First-principles data

BaLa2Zn3 (P4/mmm) was studied in r2SCAN meta-GGA, where its volume equals 28.6 Å³ per atom.
orthorhombic In3AlP2Sb2 (Pmm2, #25) was studied in PET-OMat-S+D3(BJ) (machine-learned potential), where its lowest optical phonon at the zone centre (negative if imaginary) equals 34.08 cm⁻¹.
Within DFT (PBEsol), Ca2Ta2O7 (P-1) is found to have a volume of 14.7 Å³ per atom. Experimentally, Ca2Ta2O7 (Fd-3m) has a volume of 12.67 Å³/atom (diffraction).
tetragonal SrPd2SiAs (I4mm, #107) was studied in DFT (PBEsol), where its lowest optical phonon at the zone centre (negative if imaginary) equals 79.13 cm⁻¹, its resistivity from phonons at 300 K (in the basal plane) equals 39.64 μΩ cm, its resistivity from phonons at 300 K (along c) equals 15.05 μΩ cm, its electron-phonon coupling constant λ equals 0.470 and its electrons' mean free path at 300 K equals 5.853 nm.
Within WC, Mg2Cd3Se3S2 (Cm) is found to have a mean electron mass of 0.14 electron masses.
hexagonal Mg3RuGa3Ge2 (P-62m, #189) was studied in DFT-LDA, where its volume equals 16.8 Å³ per atom.
Within PET-OMat-S (machine-learned potential), trigonal Mo2Ru3Ni (P3m1, #156) (shear strain of +2.25% between the [11-20] and [1-100] directions) (remark: without LO-TO splitting) is found to have a top optical phonon of 244 cm⁻¹.
Within DFT (PBEsol), HfTaB4 (Immm) is found to have a lowest optical phonon at the zone centre (negative if imaginary) of 155.6 cm⁻¹, an electron-phonon coupling constant λ of 0.359 and an electrons' mean free path at 300 K of 15.22 nm.
orthorhombic La4O4TeS (Cmmm, #65) (biaxial ε_∥ = +0.8%, (100) plane) was studied in r2SCAN meta-GGA (remark: without LO-TO splitting), where its top optical phonon equals 531 cm⁻¹.
monoclinic Pd3Ag2AuO6 (P2/m, #10) was studied in DFT (PBEsol), where its bulk modulus equals 144 GPa.
trigonal MgScTa (P3m1, #156) was studied in r2SCAN meta-GGA, where its lowest optical phonon at the zone centre (negative if imaginary) equals 111.8 cm⁻¹, its resistivity from phonons at 300 K (in the basal plane) equals 40.20 μΩ cm, its resistivity from phonons at 300 K (along c) equals 137.0 μΩ cm and its electrons' mean free path at 300 K equals 6.425 nm.
triclinic ZrTiS4Br3Cl (P1, #1) was studied in rVV10, where its volume equals 24.9 Å³ per atom.
tetragonal CsKOsO4 (I-4, #82) was studied in HSE06 hybrid DFT, where its elastic constant C33 equals 19.40 GPa, its elastic constant C44 equals 2.72 GPa, its Poisson's ratio (Hill average) equals 0.370, its longitudinal speed of sound in a polycrystal equals 2.314 km/s, its transverse speed of sound in a polycrystal equals 1.050 km/s and its elastic Debye temperature equals 118.3 K.
Within PBEsol0, rhombohedral KNaO6At2 (R3, #146) is found to have a highest zone-centre vibration of the computed cell of 764.7 cm⁻¹ and an energy of mixing from KO3At and NaO3At in the R3c structure of 11.46 meV/atom.
Within r2SCAN meta-GGA, tetragonal V4CoAg (P4/mmm, #123) is found to have a volume of 13.3 Å³ per atom.
Ag2InGa (P4/mmm) was studied in HSE06 hybrid DFT, where its energy of formation equals 0.02 eV per atom.
tetragonal VIr was studied in HISS+SOC, where its volume equals 13.3 Å³ per atom. Experiment gives VIr (P4/mmm) a volume of 14.00 Å³/atom (diffraction).
Within PET-MAD-S 1.6+D3(BJ) (machine-learned potential), tetragonal MgCdSi2As4 (I-4, #82) is found to have a shear modulus (Hill average) of 32.63 GPa, a Young's modulus (Hill average) of 83.75 GPa, an elastic constant C11 of 100.2 GPa, an elastic constant C12 of 48.39 GPa, an elastic constant C13 of 51.75 GPa and an elastic constant C33 of 79.04 GPa.
orthorhombic HfNbV2C4 (Pmm2, #25) (constrained to the HfNbTi2C4 lattice) was studied in rev-vdW-DF2, where its density of states within about 0.2 eV of the Fermi level equals 0.463 states/eV per atom.
Within HSE06 hybrid DFT, monoclinic K2ScInO4 (P2/m, #10) (constrained to the K2TlInO4 lattice) is found to have a calculated band gap of 4.00 eV.
zinc-blende SiGe (F-43m, #216) was studied in r2SCAN meta-GGA, where its volume equals 21.3 Å³ per atom.
hexagonal ZnMoN2 (P6_3/mmc, #194) was studied in PET-MAD-S 1.6 (machine-learned potential) (remark: without LO-TO splitting), where its top optical phonon equals 746 cm⁻¹.
trigonal In4Al2PSb5 (P3m1, #156) (biaxial ε_∥ = -3%, (0001) plane) was studied in r2SCAN meta-GGA, where its lowest optical phonon at the zone centre (negative if imaginary) equals 24.15 cm⁻¹.
cubic Co3PtN (Pm-3m, #221) was studied in r²SCAN+rVV10, where its density of states within about 0.2 eV of the Fermi level equals 0.784 states/eV per atom, its spin polarisation near the Fermi level equals -80.82 % and its largest spin moment on one atom equals 1.778 μB.
Ta4C3Si (Pmm2) was studied in r2SCAN meta-GGA, where its volume equals 13.0 Å³ per atom.
Within HSE06 hybrid DFT, LiFeI4 (I-4) (remark: not the ground state) is found to have a net moment of 0.83 μB per atom.
Within PET-MAD-S 1.6 (machine-learned potential), cubic ScNi4Au (F-43m, #216) (uniaxial [111] strain of +3.6%) is found to have a volume of 13.1 Å³ per atom.
monoclinic BaAsH (P2_1/m, #11) was studied in r2SCAN meta-GGA, where its lowest optical phonon at the zone centre (negative if imaginary) equals 51.77 cm⁻¹.
Within DFT (PBEsol), SrSnF6 (R-3) is found to have a bulk modulus of 6 GPa.
hexagonal β-CuCNS (biaxial ε_∥ = +0.5%, (10-10) plane) was studied in r2SCAN meta-GGA, where its energy relative to the unstrained cell equals 0.356 meV/atom and its mean in-plane stress, positive in tension equals 0.671 GPa.
Within r2SCAN meta-GGA, Sr2In2Si2PN5 (P1) is found to have a lowest optical phonon at the zone centre (negative if imaginary) of 84.98 cm⁻¹, a mean electronic relative permittivity of 6.010 and a long-wavelength refractive index (mean over directions) of 2.451.
Ge3TeSe8 (R-3m) (on the lattice of Sn3TeSe8) was studied in HSE06 hybrid DFT, where its density of states within about 0.4 eV of the Fermi level equals 0.153 states/eV per atom.